First-principles data

At the DFT (PBE) level, ZnTe shows a mean atomic volume of 29.3 A^3/atom. In the lab, it shows a volume of 28.22 Å³/atom (diffraction).
According to PET-OMat-S (machine-learned potential), Li2Cd2NAs (R3m) (at 15 GPa) has a mean atomic volume of 14.3 A^3/atom.
At the DFT (PBE) level, tetragonal BaTiO3 (P4mm) (at 4 GPa) shows a mean atomic volume of 12.9 A^3/atom. In the lab, BaTiO3 (P4mm) at ambient pressure shows a volume of 12.81 Å³/atom (298 K, diffraction).
According to DFT-LDA, ordered SnS0.5Se0.5 (R-3m) has a mean atomic volume of 25.0 A^3/atom.
According to revPBE+U, GeTiO3 (P4mm) has a mean atomic volume of 14.1 A^3/atom.
According to PET-OMAD-S (machine-learned potential), Ag2In (Pmm2) has a mean atomic volume of 18.8 A^3/atom.
According to DFT (PBEsol), D022 TiAl3 (I4/mmm) has a mean atomic volume of 15.5 A^3/atom.
At the MACE-MPA-0 (machine-learned potential) level, ordered MgSn0.5Si0.5O3 (R3) shows a mean atomic volume of 10.4 A^3/atom.
At the DFT (PBE) level, A15 Zr3Au (Pm-3n) shows a mean atomic volume of 21.1 A^3/atom. Experiment gives it a volume of 20.64 Å³/atom (diffraction).
According to SevenNet-0 (machine-learned potential), Mg6S5Se (P3m1) (under biaxial strain of +2% in the (10-10) plane) has a mean atomic volume of 24.2 A^3/atom.
According to PET-OMat-S (machine-learned potential), HgTe (F-43m) has a mean atomic volume of 37.1 A^3/atom. Measurements on HgTe (F-43m) find a volume of 34.01 Å³/atom (diffraction).
According to DFT (PBEsol), ZnSiO3 (Cm) has a mean atomic volume of 9.9 A^3/atom. Measurements on ZnSiO3 (C2/c) find a volume of 11.05 Å³/atom (diffraction).
At the PBE+D3 level, SbAl2NP2 (I-4m2) shows a mean atomic volume of 18.4 A^3/atom.
According to DFT (PBEsol), WN (P6_3mc) has a mean atomic volume of 11.6 A^3/atom. As measured, WN (P-6m2) has a volume of 10.23 Å³/atom (diffraction).
At the DFT (PBEsol) level, matlockite (PbFCl) (at 2 GPa) shows a mean atomic volume of 20.0 A^3/atom. Measurements on PbFCl (P4/nmm) at ambient pressure find a volume of 20.40 Å³/atom (diffraction).
At the PBE+D3(BJ) level, NbMo3S8 (P-6m2) (under biaxial strain of +3% in the (0001) plane) shows a mean atomic volume of 18.5 A^3/atom.
According to vdW-DF-C09, Cs2TlMnH6 (Fm-3m) has a mean atomic volume of 16.5 A^3/atom.
According to DFT-LDA, ZrTe2 (P-3m1) (under biaxial strain of -0.75% in the (0001) plane) has a mean atomic volume of 27.4 A^3/atom.
According to DFT (PBEsol), ordered Ta3Ge0.5Si0.5 (Pm-3) (under biaxial strain of -1% in the (110) plane) has a mean atomic volume of 16.3 A^3/atom.
At the DFT (PBEsol) level, Pb2SnTiO6 (Pmm2) shows a mean atomic volume of 13.1 A^3/atom.
According to r2SCAN meta-GGA, Ba3AsPO8 (R3m) has a mean atomic volume of 15.3 A^3/atom.
According to SevenNet-0 (machine-learned potential), ordered Cd0.1Zn0.9 (Amm2) (under biaxial strain of -0.75% in the (001) plane) (remark: doubtful: it relaxed to a cell whose proportions differ from the given one's by over 8%) has a mean atomic volume of 16.1 A^3/atom.
At the PBE+D3(BJ) level, HfZrSe4 (C2/m) (+1% biaxial strain in the (100) plane) shows a mean atomic volume of 24.7 A^3/atom.
According to PW91, HfTiRuN3 (P3m1) has a mean atomic volume of 10.4 A^3/atom.
At the DFT (PBEsol) level, rutile SnO2 (P4_2/mnm) shows a mean atomic volume of 12.1 A^3/atom. Experiment gives SnO2 (P42/mnm) a volume of 11.91 Å³/atom (diffraction).
At the rSCAN level, ZnSe (under biaxial strain of -0.75% in the (110) plane) shows a mean atomic volume of 22.5 A^3/atom. As measured, unstrained ZnSe (F-43m) has a volume of 22.55 Å³/atom (diffraction).
According to r2SCAN meta-GGA, Nb2WVO8 (Cmm2) (-1.5% biaxial strain in the (001) plane) has a mean atomic volume of 11.1 A^3/atom.
According to CHGNet 0.3.0 (machine-learned potential), AgScBi2O7 (I-4m2) (at 2.5 GPa) has a mean atomic volume of 15.2 A^3/atom.
At the DFT (PBEsol) level, GaAlSb2 (Ima2) shows a mean atomic volume of 29.0 A^3/atom.
At the MACE-MPA-0 (machine-learned potential) level, Ba2SnPbO6 (P4/mmm) (P4/mmm order with 67% unlike pairs) shows a mean atomic volume of 15.6 A^3/atom.
According to DFT (PBEsol), Pb2ZnN2 (I4/mmm) has a mean atomic volume of 17.9 A^3/atom.
At the PBE+U level, Cs3CoGe2O7 (C2/c) shows a mean atomic volume of 21.0 A^3/atom.